With DFT (PBEsol), we obtain for gold indium selenide (AuInSe₄) in C2/m (remark: without LO-TO splitting) a highest phonon wavenumber at q = 0 (without LO–TO splitting) of 225 1/cm.

Calculations on LiO₂Cl in Cmcm (at a pressure of 3 GPa) with BEEF-vdW (remark: without LO-TO splitting) yield a highest phonon wavenumber at q = 0 (without LO–TO splitting) of 808 1/cm.

Calculations on ordered Na₀.₅Li₁.₅BF₅ in C2/m with HISS (remark: without LO-TO splitting) yield a highest phonon wavenumber at q = 0 (without LO–TO splitting) of 1134 1/cm.

With PET-MAD-S 1.6 (machine-learned potential), we obtain for Sn₃HfS₆Se₂ in R-3m (remark: without LO-TO splitting) a highest phonon wavenumber at q = 0 (without LO–TO splitting) of 331 1/cm.

Calculations on InAl7N5AsP2 in Pm with PET-OMAD-S (machine-learned potential) (remark: without LO-TO splitting) yield a highest phonon wavenumber at q = 0 (without LO–TO splitting) of 720 1/cm.

Calculations on magnesium mercury sulfide (MgHg₂S₃) in Cc (+3.6% [010] uniaxial strain) with DFT (r2SCAN) (remark: without LO-TO splitting) yield a highest phonon wavenumber at q = 0 (without LO–TO splitting) of 339 1/cm.

Calculations on Mo2N in I41/amd with DFT (r2SCAN) (remark: without LO-TO splitting) yield a highest phonon wavenumber at q = 0 (without LO–TO splitting) of 629 1/cm.

Calculations on yttrium gallium selenide (Y₃GaSe₂) in Immm ((001) plane strained biaxially by -2%) with DFT (r2SCAN) (remark: without LO-TO splitting) yield a highest phonon wavenumber at q = 0 (without LO–TO splitting) of 214 1/cm.

With DFT (PBEsol), we obtain for ordered Zn₀.₅Hg₀.₅Se₀.₂₅Te₀.₇₅ in P3m1 (-2.4% equibiaxial strain in (10-10), other strain components zero) (remark: without LO-TO splitting) a highest phonon wavenumber at q = 0 (without LO–TO splitting) of 201 1/cm.

Calculations on PbTlTeBr in R3m with PET-OMAD-S (machine-learned potential) (remark: without LO-TO splitting) yield a highest phonon wavenumber at q = 0 (without LO–TO splitting) of 117 1/cm.

Calculations on ordered SrAuAs₀.₇₅P₀.₂₅ in Imm2 ((001) plane strained biaxially by -1%) with hybrid DFT (HSE06) (remark: without LO-TO splitting) yield a highest phonon wavenumber at q = 0 (without LO–TO splitting) of 306 1/cm.

Calculations on molybdenum diarsenide (MoAs₂) in C2/m with PET-MAD-S 1.6 (machine-learned potential) (remark: without LO-TO splitting) yield a highest phonon wavenumber at q = 0 (without LO–TO splitting) of 272 1/cm.

With vdW-DF-cx, we obtain for intermetallic CaZn₂In in P4/mmm (in the unit cell of CaAu₂In) (remark: without LO-TO splitting) a highest phonon wavenumber at q = 0 (without LO–TO splitting) of 212 1/cm.

Calculations on TaNbMo4 in P-3m1 with HISS (remark: without LO-TO splitting) yield a highest phonon wavenumber at q = 0 (without LO–TO splitting) of 277 1/cm.

With DFT (PBEsol), we obtain for ordered Mg₀.₅Zn₀.₅RhGa in P-3m1 (remark: without LO-TO splitting) a highest phonon wavenumber at q = 0 (without LO–TO splitting) of 321 1/cm.

With DFT (PBEsol), we obtain for wurtzite Si₀.₅Ge₀.₅ (remark: without LO-TO splitting) a highest phonon wavenumber at q = 0 (without LO–TO splitting) of 404 1/cm. As measured, Si0.5Ge0.5 (diamond-type random alloy, Fd-3m) has a highest zone-centre phonon of 490 cm⁻¹ (film, 300 K, Raman scattering).

With DFT (PBEsol), we obtain for intermetallic HfAgSn₂ in P4/mmm (remark: without LO-TO splitting) a highest phonon wavenumber at q = 0 (without LO–TO splitting) of 165 1/cm.

With PET-OMat-S (machine-learned potential), we obtain for barium tantalum phosphide (BaTaP₂) in R-3m (remark: without LO-TO splitting) a highest phonon wavenumber at q = 0 (without LO–TO splitting) of 340 1/cm.

Calculations on LuRu3B in Pm-3m with DFT (LDA) (remark: without LO-TO splitting) yield a highest phonon wavenumber at q = 0 (without LO–TO splitting) of 620 1/cm.

With DFT (PBEsol), we obtain for ordered Rb₀.₅K₀.₅Br in Fm-3m (remark: without LO-TO splitting) a highest phonon wavenumber at q = 0 (without LO–TO splitting) of 88 1/cm.

Calculations on kagome iron monogermanide with HISS (remark: without LO-TO splitting) yield a highest phonon wavenumber at q = 0 (without LO–TO splitting) of 308 1/cm. In experiments on FeGe (cubic B20, P213), the highest zone-centre phonon is 290 cm⁻¹ (single crystal, far-infrared reflectivity).

With SevenNet-0+D3(BJ) (machine-learned potential), we obtain for beryllium monosulfide (BeS) in P-3m1 ((0001) plane strained biaxially by -2%) (remark: without LO-TO splitting) a highest phonon wavenumber at q = 0 (without LO–TO splitting) of 583 1/cm.

With PET-OMat-S (machine-learned potential), we obtain for intermetallic NiBi₂ in C2/m (+2.4% [001] uniaxial strain) (remark: without LO-TO splitting) a highest phonon wavenumber at q = 0 (without LO–TO splitting) of 202 1/cm.

Calculations on Pt₃TeSSe₄ in P3m1 ((0001) plane strained biaxially by +2%) with r2SCAN+D3(BJ) (remark: without LO-TO splitting) yield a highest phonon wavenumber at q = 0 (without LO–TO splitting) of 288 1/cm.